Simulation summary

epsilon-Fe2N-type V2C / HSE06 hybrid DFT (remark: without LO-TO splitting) / highest-frequency Γ mode without LO–TO splitting 724 cm-1
LaNbGe in #129 / GGA-PBEsol / bulk elastic modulus 77 GPa
Ga3InN4 in #160 / HSE06 hybrid DFT / calculated band gap 1.72 eV [lab value: Ga3InN4 (alloy, P63mc): band gap 2.55 eV (film, 105 nm, 295 K, optical transmission)]
Ba4SrO5 in #87, [110], [001] shear strain component = +3.38% / rigid-ion Morse (force field) / strain-induced change in total energy 1.333 meV atom⁻¹ / shear component of the stress tensor 0.631 GPa